When substitutional P on the Te site (PTe) (8-fold site) in Ni₆GeTe₂ in I4mm (1 in 8) is calculated with r2SCAN meta-GGA, the lattice parameter a is 3.647 Å, the c is 19.16 Å, the ⟨d_NN⟩ (dopant site, 8-fold coordination) is 2.250 Å and the volume change per atom is -1.457 %.
When LaCuSe2 in P21/c is calculated with r2SCAN meta-GGA, the lattice parameter a is 6.852 Å, the unit cell dimension b is 7.594 Å, the c is 7.244 Å and the conventional-cell β is 97.24 deg. Experiment gives LaCuSe2 (P21/c) a = 6.814, b = 7.582, c = 7.205 Å (153 K, X-ray diffraction, on the paper's own axes).